(PCl3)(POCl2F) (P-1, no. 2)
functional: r2SCAN+D4
atomic volume: 24.9 A^3/atom

C3HS5Br (P1, no. 1)
functional: r2SCAN+D4
atomic volume: 19.1 A^3/atom

NaRuO2 (C2/m, no. 12), NM calculation
functional: r2SCAN meta-GGA
atomic volume: 10.6 A^3/atom
experiment: NaRuO2 (R-3m): volume 10.84 Å³/atom (diffraction)

EuGaAlS4 (Ama2, no. 40)
functional: r2SCAN meta-GGA
atomic volume: 23.2 A^3/atom

V5Re2B8 (Immm, no. 71)
functional: GGA-PBE
atomic volume: 9.1 A^3/atom

LaPt2Al3 (P6/mmm)
functional: r2SCAN meta-GGA
atomic volume: 18.6 A^3/atom

K2W3Mo3Te6 (Pm)
functional: r2SCAN+rVV10
atomic volume: 26.5 A^3/atom

Al2Si2O5F4 (Cm, no. 8)
functional: r2SCAN meta-GGA
atomic volume: 11.9 A^3/atom

BaCu2Fe2S5 (Imma)
functional: r2SCAN meta-GGA
atomic volume: 21.2 A^3/atom

Li2MnSe2 (R-3m, no. 166)
functional: r2SCAN+rVV10
atomic volume: 20.1 A^3/atom

K2HgTe2 (Ibam, no. 72)
functional: r2SCAN+rVV10
atomic volume: 37.6 A^3/atom

CuCl4 (P21/c, no. 14)
functional: r2SCAN+rVV10
atomic volume: 23.1 A^3/atom

Lu3MnC4 (Immm, no. 71)
functional: r2SCAN meta-GGA
atomic volume: 12.8 A^3/atom

NaNi2GeO6 (Cmcm, no. 63)
functional: r2SCAN+rVV10
atomic volume: 11.6 A^3/atom

AgCu2I3 (Cmme)
functional: r2SCAN+rVV10
atomic volume: 28.3 A^3/atom

Na2PdO2 (C2/m, no. 12)
functional: r2SCAN+rVV10
atomic volume: 12.7 A^3/atom

CaS2O6 (R-3m)
functional: r2SCAN meta-GGA
atomic volume: 17.5 A^3/atom

VMoB4 (P6/mmm, no. 191)
functional: r2SCAN meta-GGA
atomic volume: 8.2 A^3/atom

BaAlGe (P-6m2, no. 187)
functional: r2SCAN+rVV10
atomic volume: 28.1 A^3/atom

Fe2WSi (Fm-3m, no. 225)
functional: r2SCAN meta-GGA
atomic volume: 12.1 A^3/atom

LaAuGa (I41md, no. 109)
functional: r2SCAN meta-GGA
atomic volume: 24.6 A^3/atom

palladium(II) chloride (C2/m, no. 12)
functional: HSE06+D3
atomic volume: 22.8 A^3/atom
experiment: PdCl2 (Pnnm): volume 23.33 Å³/atom (diffraction)

CuHgSBr (Pmma, no. 51)
functional: HSE06+D3
atomic volume: 23.3 A^3/atom
experiment: volume 23.77 Å³/atom (diffraction)

NbHSe2 (R3m, no. 160)
functional: vdW-DF-cx
atomic volume: 16.5 A^3/atom